Simulation summary

When orthorhombic Al2Ba3Si2 [Immm, No. 71] is calculated with DFT-PBEsol, the volume is 30 Å³/atom. In the lab, it shows a volume of 29.86 Å³/atom (diffraction).
We ran rev-vdW-DF2 on GeBiSbSe4 [R3m] and found that its volume is 27 Å³/atom.
When tetragonal GeSi2N4 [I-42d, No. 122] is calculated with DFT-PBE, the volume is 10 Å³/atom.
We ran DFT-PBE on tetragonal ordered BaZr0.5Ti0.5O3 [P4/mmm, No. 123] and found that its volume is 14 Å³/atom.